Crystal & Space group & Case & Functional & Remark & Result & experiment \\
\hline
rock salt PbSe & - & -0.8% equibiaxial strain in (001) & PBEsol & - & density 8.509 g/cm³; mean distance to the nearest neighbour 3.024 Å; shortest distance from Pb to its first shell of neighbours 3.024 Å; longest distance from Pb to its first shell of neighbours 3.053 Å; strain normal to the (001) plane 0.134 % & unstrained PbSe (cubic, Fm-3m): density 8.15 g/cm³ \\
CrB-type BaPb & - & - & PBEsol & - & volume 40.0 Å³/atom & - \\
anatase (TiO$_2$) & - & - & SevenNet-0 (machine-learned potential) & - & volume 11.7 Å³/atom & volume 11.17 Å³/atom (diffraction) \\
zinc blende CdSe & - & - & PBEsol & - & mean lattice thermal conductivity at 300 K 8.562 W/(m K); mean lattice thermal conductivity at 300 K with a single isotope of each element 8.859 W/(m K) & CdSe (P63mc): thermal conductivity 0.063 W/(cm K), or 6.3 W/(m K) (300 K) \\
Ruddlesden-Popper Sr$_2$TiO$_4$ & #139 & -1% equibiaxial strain in (001) & PET-MAD-S 1.6 (machine-learned potential) & - & energy relative to the unstrained cell 2.402 meV/atom; mean in-plane stress, positive in tension -2.896 GPa & - \\
TiMoSi & #156 & - & PBEsol & without LO-TO splitting & highest zone-center phonon 421 cm-1 & - \\
AlB2-type YB2 & P6/mmm & - & r2SCAN+rVV10 & - & density of states within about 0.2 eV of the Fermi level 0.283 states/eV per atom; mean Fermi velocity 6.530 10⁵ m/s & - \\
rock-salt MgSe & Fm-3m & - & GW (G0W0 from PBE) & - & calculated band gap 3.03 eV & MgSe (zinc blende, F-43m): band gap 4.05 eV (300 K) \\